Formula; Space group; experimental value; Theory; Theoretical direct gap E_g^dir [eV]
wurtzite zinc telluride; P6₃mc; ZnTe (P63mc): band gap = 2.3 eV (nanostructure, micro-photoluminescence of single nanowires at room temperature); PBE; 1.10